{"formula": "LiHTa2O6", "sg": "R3", "xc": "DFT-PBEsol", "density [g/cm³]": 7.066, "mean distance to the nearest neighbour [Å]": 1.797, "lattice constant a [Å]": 5.072, "mean distance from the H site to its 6 nearest neighbours [Å]": 2.224}
{"formula": "MgSiO3 (magnesium metasilicate)", "sg": "C2/m", "case": "+2.25% uniaxial strain along [010]", "lab value": "unstrained MgSiO3 (Pbca): volume 10.42 Å³/atom (diffraction)", "xc": "SevenNet-0 (machine-learned potential)", "volume [Å³/atom]": 10.5}
{"formula": "Rb3NbO8", "sg": "I-42m", "case": "-1% biaxial strain in the (100) plane", "lab value": "unstrained Rb3NbO8 (I-42m): a = 7.061, c = 8.063 Å (single crystal, single-crystal X-ray diffraction)", "xc": "DFT (r2SCAN)", "lattice constant c [Å]": 7.891, "density [g/cm³]": 4.004, "mean distance to the nearest neighbour [Å]": 1.863, "shortest distance from O to its first shell of neighbours [Å]": 1.496, "longest distance from O to its first shell of neighbours [Å]": 1.496}
{"formula": "InGaS3", "sg": "C2/m", "case": "+2% biaxial strain in the (100) plane", "xc": "DFT-PBE", "volume [Å³/atom]": 22.8}
{"formula": "SrV3O8", "sg": "P21/m", "xc": "PBE+U", "formation energy [eV/atom]": -2.60}
{"formula": "ScGa2N3", "sg": "Cm", "xc": "DFT-PBE", "electron effective mass [m_e]": 0.21}
{"formula": "ordered In0.5Ga0.5P0.5Sb0.5", "sg": "P3m1", "case": "-2% biaxial strain in the (0001) plane", "xc": "PET-MAD-S 1.6 (machine-learned potential)", "lowest optical phonon at the zone centre (negative if imaginary) [cm⁻¹]": 42.42}
{"formula": "PtPdCo2Ge4", "sg": "Pm", "xc": "DFT (r2SCAN)", "remark": "doubtful: it includes the strain energy of another functional's geometry", "formation energy [eV/atom]": -0.25}
{"formula": "Al2NP", "sg": "R-3m", "xc": "DFT-PBEsol", "volume [Å³/atom]": 11.8}
{"formula": "Ca3PSb", "sg": "Pmm2", "case": "-1.5% biaxial strain in the (010) plane", "xc": "DFT-PBEsol", "remark": "without LO-TO splitting", "highest zone-center phonon [cm-1]": 274}
{"formula": "CoPd", "sg": "P-6m2", "case": "+2.4% uniaxial strain along [11-20], other dimensions held", "xc": "DFT-PBEsol", "mean distance to the nearest neighbour [Å]": 2.603, "shortest distance from Pd to its first shell of neighbours [Å]": 2.603, "longest distance from Pd to its first shell of neighbours [Å]": 2.716}
{"formula": "rhombohedral diindium trioxide", "case": "+2.25% uniaxial strain along [11-20], other dimensions held", "xc": "DFT-PBEsol", "mean distance to the nearest neighbour [Å]": 2.146, "shortest distance from O to its first shell of neighbours [Å]": 2.145, "longest distance from O to its first shell of neighbours [Å]": 2.288}